Simulation summary

Crystal	Space group	Case	observed	Functional	Result
S2SeSn2Te	Pmc21, No. 26	-	-	DFT-LDA	density of states within about 0.4 eV of the Fermi level 0.204 states/eV per atom; energy of mixing from SnSSe and SnSTe in the Pmc21 structure 13.05 meV/atom
CGe7Si8	Pm, No. 6	Sn_{Si} (site 3 of 8), on 1 of 16 sublattice sites	-	GFN1-xTB (tight binding)	density of states within about 0.4 eV of the Fermi level 0.135 states/eV per atom
Al5CuHf	P4/mmm, No. 123	Cu_{Hf}⁰, relative to the pure elements, supercell of 28 atoms	-	DFT (PBEsol)	formation energy 1.58 eV
CeClTe(100)	P4/nmm, No. 129	4.4 Å thick	-	DFT (r2SCAN)	net magnetic moment 0.33 μB/atom
V2AlC MAX phase	P63/mmc	Pb substituting for V, 6.25% Pb	-	hybrid DFT (HSE06)	density of states within about 0.4 eV of the Fermi level 0.388 states/eV per atom
Hg2In3P3S3Zn	Cm, No. 8	-	-	PET-MAD-S 1.6+D3(BJ) (machine-learned potential)	transverse speed of sound in a polycrystal 2.140 km/s; elastic Debye temperature 246.0 K
Pb4S3Se	P21/m, No. 11	-	-	PET-OMat-S (machine-learned potential)	shear modulus (Hill average) 25.13 GPa; Young's modulus (Hill average) 64.36 GPa; Poisson's ratio (Hill average) 0.280; longitudinal speed of sound in a polycrystal 3.315 km/s; transverse speed of sound in a polycrystal 1.831 km/s; elastic Debye temperature 200.5 K
Cu2HgI4	P-42m	-	a = 6.08, c = 6.135 Å (diffraction)	DFT (r2SCAN)	lattice constant a 6.099 Å; lattice constant c 6.327 Å
GaLaOSe2	Pca21, No. 29	Zn_{Ga}, on 1 of 8 sublattice sites	-	hybrid DFT (HSE06)	calculated widest gap near the Fermi level 2.553 eV; calculated gap between filled and empty levels 0.000 eV
trigonal BiB$_2$O$_4$F	P3$_2$	Zn substitutional on B (next to 1 F and 3 O), site fraction 1/6	undoped BiB2O4F (P32): band gap 4.43 eV (powder, 295 K, UV-Vis diffuse reflectance)	hybrid DFT (HSE06)	calculated widest gap near the Fermi level 3.311 eV; calculated gap between filled and empty levels 1.770 eV; net spin moment of the cell 1 μB; largest spin moment on one atom 0.569 μB
GaAlSbAs	Cm	-	-	DFT-LDA	volume 25.4 Å³/atom
Nb2S6W	C2/m, No. 12	-	-	DFT (r2SCAN)	density of states within about 0.4 eV of the Fermi level 0.313 states/eV per atom